DFT results

According to MACE-MPA-0 (machine-learned potential), Co$_2$NiCu$_2$ (space group R3m, rhombohedral) (-0.5% equibiaxial strain in (0001)) has an average volume per atom of 11.3 Å^3/atom.

At the PET-MAD-S 1.6 (machine-learned potential) level, In$_3$GaTe$_4$ (space group Cmmm, orthorhombic) shows an average volume per atom of 29.1 Å^3/atom.

At the SCAN level, Sn2Ge5Si (space group Pm) shows an average volume per atom of 25.3 Å^3/atom.

According to DFT (PBEsol), BaN$_2$ (barium pernitride) (space group I4/mmm, tetragonal) has an average volume per atom of 17.7 Å^3/atom. Experimentally, BaN2 (C2/c) has a volume of 18.37 Å³/atom (295 K, diffraction).

At the PBE+D3(BJ) level, TaWS$_2$Se$_2$ (space group P3m1, trigonal) shows an average volume per atom of 19.3 Å^3/atom.

At the MEAM (force field) level, L10 CoPt (at 6 GPa) shows an average volume per atom of 13.2 Å^3/atom. As measured, CoPt (P4/mmm) at ambient pressure has a volume of 13.34 Å³/atom (diffraction).

At the DFT (PBE) level, CoTiO$_3$ (cobalt titanate) (space group R$\bar{3}$, rhombohedral) (+3% equibiaxial strain in (10$\bar{1}$0)) shows an average volume per atom of 10.7 Å^3/atom. Experimentally, unstrained CoTiO3 (R-3) has a volume of 10.31 Å³/atom (diffraction).

At the DFT (PBE) level, Pb$_2$TiSnO$_6$ (space group Pmm2, orthorhombic) shows an average volume per atom of 13.7 Å^3/atom.

According to DFT (r2SCAN), In$_4$PAsSb$_2$ (space group P3m1, trigonal) has an average volume per atom of 31.1 Å^3/atom.

At the MACE-MPA-0 (machine-learned potential) level, C1b NiMnSb shows an average volume per atom of 17.3 Å^3/atom. As measured, it has a volume of 17.29 Å³/atom (diffraction).

At the DFT (PBE) level, Cs$_2$CdS$_2$O$_6$ (space group R$\bar{3}$m, rhombohedral) (at 3 GPa) shows an average volume per atom of 17.5 Å^3/atom.

According to PBEsol+D3(BJ), trigonal selenium (space group P3$_2$21, trigonal) (+0.8% equibiaxial strain in (10$\bar{1}$0)) has an average volume per atom of 22.4 Å^3/atom. In experiments on unstrained Se (P3221), the volume is 27.10 Å³/atom (diffraction).

According to DFT (PBE), Na2O (space group Fm-3m) has an average volume per atom of 14.7 Å^3/atom. In experiments on it, the volume is 14.25 Å³/atom (diffraction).

At the MACE-MPA-0 (machine-learned potential) level, CrFePtNi (space group Pmm2) (-0.75% biaxial strain in the (100) plane) shows an average volume per atom of 12.7 Å^3/atom.

According to MACE-MPA-0 (machine-learned potential), TiSiO4 (space group I41md) has an average volume per atom of 9.3 Å^3/atom.

At the DFT (PBE) level, Li$_3$Ga (space group Fm$\bar{3}$m, cubic) shows an average volume per atom of 16.2 Å^3/atom.

According to DFT (PBEsol), RuFeS$_4$ (space group P2/m, monoclinic) (+1.5% equibiaxial strain in (010)) has an average volume per atom of 14.3 Å^3/atom.

According to PET-OMat-S (machine-learned potential), TiWTe$_8$ (space group P422, tetragonal) has an average volume per atom of 29.1 Å^3/atom.

According to DFT (r2SCAN), SnSi$_3$C$_2$Ge$_2$ (space group Cmm2, orthorhombic) (at 7.5 GPa) has an average volume per atom of 15.3 Å^3/atom.

At the DFT-LDA level, HfTi3AlN3 (space group P-3m1) (-1% uniaxial strain along [0001]) shows an average volume per atom of 11.3 Å^3/atom.

At the DFT (r2SCAN) level, Hf$_2$Ir$_3$Pt$_3$B$_2$ (space group P4mm, tetragonal) shows an average volume per atom of 14.8 Å^3/atom.

According to DFT (PBEsol), KCuTiN2 (space group P-4m2) (-0.5% biaxial strain in the (001) plane) has an average volume per atom of 15.4 Å^3/atom.

According to PET-OMat-S+D3(BJ) (machine-learned potential), CdSiN$_2$ (space group R3m, rhombohedral) has an average volume per atom of 12.2 Å^3/atom.

At the PET-OMAD-S (machine-learned potential) level, Ti3Sb (space group Pm-3n) (-2% uniaxial strain along [110]) shows an average volume per atom of 17.0 Å^3/atom. Measurements on unstrained Ti3Sb (Pm-3n) find a volume of 17.76 Å³/atom (diffraction).

According to DFT (PBEsol), SnSi2 (space group P6/mmm) (remark: doubtful: it relaxed to a cell whose proportions differ from the given one's by over 8%) has an average volume per atom of 19.5 Å^3/atom.

According to CHGNet 0.3.0 (machine-learned potential), RuSi2 (space group Fm-3m) has an average volume per atom of 15.8 Å^3/atom.

According to DFT (r2SCAN), S (sulfur) (space group P3$_2$21, trigonal) has an average volume per atom of 26.9 Å^3/atom. As measured, S (Fddd) has a volume of 25.32 Å³/atom (diffraction).

At the DFT (PBEsol) level, alpha-tungsten monoboride (space group I4$_1$/amd, tetragonal) (-1% uniaxial strain parallel to [110]) shows an average volume per atom of 10.2 Å^3/atom. Experimentally, unstrained WB (I41/amd) has a volume of 10.27 Å³/atom (diffraction).

At the DFT (PBE) level, TaTi3Si2Ge2 (space group Pmmm) (-1.5% biaxial strain in the (100) plane) shows an average volume per atom of 15.5 Å^3/atom.

According to MACE-MPA-0+D3(BJ) (machine-learned potential), tetragonal InGaAl₂N₄ (space group P-42m, tetragonal) (at 2.5 GPa) has an average volume per atom of 11.7 Å^3/atom.

At the DFT (r2SCAN) level, Ta2WOs (space group Fm-3m) shows an average volume per atom of 16.4 Å^3/atom.

According to PET-OMAD-S (machine-learned potential), zeta phase FeZn$_{13}$ has an average volume per atom of 13.7 Å^3/atom. In experiments on it, the volume is 14.66 Å³/atom (293 K, diffraction).